[DFT (PBE)] intermetallic W2Co2CuAl3 (space group Pmmm, No. 47), (100) plane strained biaxially by -0.75%: density of electronic states g(E) within roughly 0.2 eV on either side of the Fermi level = 0.760 states/eV per atom, E(ε) − E(0) = 0.683 meV/atom, mean biaxial stress (tension positive) = -1.228 GPa
[DFT (PBE)] zinc-blende ZnS (space group F-43m, No. 216), (001) plane strained biaxially by +2.4%: me* = 0.16 m0 [lab value: unstrained ZnS (cubic, F-43m): electron mass 0.34 m_e]
[r2SCAN meta-GGA] LaB2O4Cl (space group P-1, No. 2), 12 GPa (remark: doubtful): mh* (harmonic average over directions) = 2.238 m0
[rev-vdW-DF2] Bi2SbGaTe6 (space group Cm, No. 8): formation energy = -0.17 eV per atom
[vdW-DF-cx] strontium chromium nitride Sr3CrN3 (space group P63/m, No. 176), 5 GPa: volume = 17.8 A^3/atom
[PW91] ordered In0.5Al0.5N (space group P3m1, No. 156) (remark: doubtful: it includes the strain energy of another functional's geometry): formation energy = -0.58 eV per atom
[r2SCAN meta-GGA] Li2N2S3O3 (space group C2, No. 5), -1% [100] uniaxial strain (remark: doubtful): mh* (harmonic average over directions) = 1.755 m0
[GFN1-xTB (tight binding)] CuPt-ordered GaP0.5As0.5 (space group R3m, No. 160): volume = 23.2 A^3/atom
[Stillinger-Weber (force field)] Zn2SeTe (space group P3m1): volume = 25.6 A^3/atom
[DFT (PBE)] intermetallic BaHfAu4Al4 (space group P4mm, No. 99): formation energy = -0.47 eV per atom
[DFT (PBE)] NaSr3BiO6 (space group R-3c), +1.2% uniaxial strain along [1-100]: mean strain normal to the load axis = -0.315 %
[DFT (PBE)] In2GaAl3P2N4 (space group P1, No. 1), (001) plane strained biaxially by +2.4%: me* = 0.14 m0
[BLYP] CsMn2P2 (space group I4/mmm): magnetization M = 0.72 μB/atom
[SevenNet-0 (machine-learned potential)] strontium germanide Sr2Ge (space group P63/mmc, No. 194) (remark: without LO-TO splitting): highest Γ-point phonon frequency = 123 cm-1
[DFT (PBE)] intermetallic Mn3Fe2Ni5 (space group P4/mmm, No. 123), (001) plane strained biaxially by -0.75%: density of electronic states g(E) within roughly 0.2 eV on either side of the Fermi level = 0.976 states/eV per atom, DOS spin polarization near EF = -67.34 %, largest local magnetic moment (spin contribution) = 3.472 Bohr magnetons, E(ε) − E(0) = 0.978 meV/atom, mean biaxial stress (tension positive) = -1.246 GPa
[r2SCAN meta-GGA] yttrium indium aluminum nitride YIn2AlN4 (space group I4/mmm, No. 139), 4 GPa: volume = 12.0 A^3/atom
[DFT (PBEsol)] ordered Ta0.5Nb0.5N (space group Imm2, No. 44), (001) plane strained biaxially by +1.6%: unit-cell parameter a = 2.977 Å, lattice parameter b = 5.822 Å, unit-cell edge length c = 5.029 Å, ρ = 11.50 g cm⁻³, average nearest-neighbour interatomic distance = 2.222 Å, minimum first-shell coordination distance d_min of Nb = 2.222 Å
[PET-OMat-S (machine-learned potential)] copper cobalt aluminum oxide CuCo2AlO4 (space group C2/m, No. 12), (001) plane strained biaxially by +1%: volume = 10.3 A^3/atom
[MACE-MPA-0 (machine-learned potential)] intermetallic Ni3Cu3Sn2 (space group R-3m, No. 166): minimum optical phonon frequency ω_min at the Γ point (imaginary modes negative) = 57.22 cm-1
[DFT (PBE)] indium sodium oxide InNa7O4 (space group Cmmm, No. 65): formation energy = -0.99 eV per atom
[DFT (PBE)] tetragonal MoSi2, (110) plane strained biaxially by +2%: volume = 14.0 A^3/atom [lab value: unstrained MoSi2 (I4/mmm): volume 13.42 Å³/atom (diffraction)]
[r2SCAN meta-GGA] WMoN2 (space group Imm2), -0.8% biaxial strain in the (010) plane: volume = 10.0 A^3/atom
[PBE+D3(BJ)] W2S3Se (space group Pmm2): formation energy = -0.86 eV per atom
[LAK] HfMo3N4 (space group P4/mmm): theoretical Eg = 0.00 eV
[rev-vdW-DF2] Ti2CrS2Se4 (space group P3m1, No. 156): density of electronic states g(E) within roughly 0.2 eV on either side of the Fermi level = 0.439 states/eV per atom, DOS spin polarization near EF = 44.56 %, largest local magnetic moment (spin contribution) = 2.442 Bohr magnetons
[PBE0@PBE] tin platinum sulfide SnPtS4 (space group P2/m, No. 10), (100) plane strained biaxially by -0.5%: theoretical min. direct gap = 2.392 eV
[r2SCAN+D3(BJ)] molybdenum vanadium rhenium sulfide Mo2VReS8 (space group Pmm2, No. 25), (010) plane strained biaxially by +2.4%: longest Mo bond length in the first coordination shell = 2.427 Å, perpendicular strain ε⊥ along the (010) normal = -0.367 %
[PBE+D3(BJ)] NbSbCl (space group R3m): ρ = 6.226 g cm⁻³, average nearest-neighbour interatomic distance = 2.661 Å, unit-cell parameter a = 3.166 Å, unit-cell edge length c = 23.06 Å, mean Sb-site bond distance (CN = 3) = 2.975 Å
[rev-vdW-DF2] Ge2As2Te5 (space group P3m1, No. 156), P3m1 site ordering, fraction of unlike pairs = 29%: ρ = 6.195 g cm⁻³, average nearest-neighbour interatomic distance = 2.871 Å, unit-cell parameter a = 4.144 Å, unit-cell edge length c = 33.64 Å [lab value: Ge2As2Te5 (trigonal, P-3m1): density 6.3 g/cm³ (X-ray density)]
[DFT-LDA] NbPF (space group Cmmm): density of electronic states g(E) within roughly 0.2 eV on either side of the Fermi level = 0.459 states/eV per atom
[DFT (PBEsol)] gold scandium selenide AuScSe2 (space group P3m1, No. 156): formation energy = -0.90 eV per atom
[PET-MAD-S 1.6 (machine-learned potential)] PtCu3Al6 (space group Pm), +1% uniaxial strain along [001]: E(ε) − E(0) = 0.851 meV/atom, uniaxial stress σ (positive in tension) = 1.829 GPa